Calculated properties

- C49 TiSi2 [Cmcm], Ga substituting for Si (8-fold site), under +1.5% of biaxial strain in the (010) plane, 12.5% Ga: LDA mean density of states in a window of roughly ±0.4 eV centred on EF 0.299 states/eV per atom
- YTaW₄ [F-43m, #216], neutral Y vacancy, supercell size: 24 atoms: PBE mean density of states in a window of roughly ±0.4 eV centred on EF 0.683 states/eV per atom
- AgPb [Pm-3m]: PBE cell parameter a 3.662 Å, ρ 10.65 g/cm^3, avg. NN distance rNN 3.172 Å, minimum interatomic distance 3.172 Å
- InTe, sheet: r2SCAN conduction band minimum below the vacuum level 3.77 eV
- magnesium titanate (MgTiO₃) [C2/m, #12]: LDA calculated E_gap 2.60 eV; vs observed: MgTiO3 (geikielite, R-3): band gap 3.7 eV
- MgCd₂S₃ [P6₃mc, #186], Hg substituting for Cd (site 2 of 2), 1/12 substitution: PBE0@PBE calculated widest band gap in the vicinity of the Fermi level 3.123 eV, calculated electronic gap between occupied and empty levels 3.123 eV
- GaAlAsSb (11-20) surface [P3m1, #156], 8.3 Å slab: PBE (remark: doubtful: it includes the strain energy of another functional's geometry) surface energy γ 0.43 J m-2
- MnP-type PdSi [Pnma], (001) surface, 9.1 Å film: SevenNet-0 (machine-learned potential) surface energy γ 1.12 J m-2
- PbSiGe₂ (11-20) surface [R3m, #160], 8.5 Å slab: PBEsol E_vac − EF 4.51 eV
- In₂SbAs [P-4m2, #115], neutral As vacancy, supercell size: 32 atoms: PBEsol average outward displacement of the defect's nearest neighbors -0.414 Å, maximum host-atom displacement 0.608 Å
- YRu2Si2 [I4/mmm]: PBEsol cell parameter a 4.135 Å, lattice constant c 9.500 Å, ρ 7.100 g/cm^3, avg. NN distance rNN 2.514 Å, minimum interatomic distance 2.355 Å; vs observed: a = 4.158, c = 9.546 Å (ThCr2Si2-type body-centered tetragonal, quoted experimental structure)
- L10 NiCu: LDA (remark: doubtful: the average over energy may be far from the value at the Fermi level itself, and can even change the other way) mean density of states in a window of roughly ±0.4 eV centred on EF 1.070 states/eV per atom
- Ba₂ZrNbO₆ [P4/mmm, #123], neutral O vacancy (next to 1 Nb and 1 Zr), supercell size: 30 atoms: PBE average outward displacement of the defect's nearest neighbors 0.012 Å, maximum host-atom displacement 0.050 Å
- PbCaH₄ (100) surface [Pmn2₁, #31], 9.0 Å slab: PBE calculated smallest direct gap 1.189 eV
- ZrTiN₂ [P4/mmm, #123], O substituting for N (next to 4 Ti and 2 Zr), 12.5% O substitution: PBE cell parameter a 3.166 Å, lattice constant c 4.432 Å, average of the 6 shortest interatomic distances from the doping site 2.347 Å, relative change in mean atomic volume 0.774 %
- TaSnS₂ [P6₃/mmc, #194]: r2SCAN (remark: doubtful) mean density of states in a window of roughly ±0.4 eV centred on EF 0.237 states/eV per atom